| Compound | Symmetry | System | Method | Average volume per atom [Å³/atom] | expt. |
|---|---|---|---|---|---|
| WO<sub>2</sub> | Fm-3m, No. 225 | - | SevenNet-l3i5 (machine-learned potential) | 11 | WO2 (P21/c): volume 11.09 Å³/atom (diffraction) |
| Ni<sub>4</sub>PdSc | F-43m, No. 216 | uniaxially strained by -1.5% along [110] | hybrid DFT (HSE06) | 13 | - |
| ZnBe<sub>3</sub>SeTe<sub>3</sub> | Pm, No. 6 | under biaxial strain of -1% in the (100) plane | hybrid DFT (HSE06) | 22 | - |
| Mg<sub>3</sub>BN<sub>3</sub> | P4/mmm, No. 123 | - | DFT-PBEsol | 11 | Mg3BN3 (P63/mmc): volume 12.46 Å³/atom (diffraction) |
| ZnCoSi | P2<sub>1</sub>/m, No. 11 | - | DFT-PBEsol | 13 | - |
| Zn<sub>2</sub>Ag<sub>2</sub>Y | I4/mmm, No. 139 | under biaxial strain of -1.2% in the (110) plane | PET-OMat-S (machine-learned potential) | 19 | - |
| GaTlLi<sub>2</sub>Te<sub>4</sub> | I-4, No. 82 | uniaxially strained by -1% along [001] | PBEsol+D3(BJ) | 30 | - |
| zinc-blende CdSe | F-43m, No. 216 | uniaxially strained by -0.8% along [111] | Stillinger-Weber (force field) | 28 | unstrained CdSe (P63mc): volume 28.05 Å³/atom (diffraction) |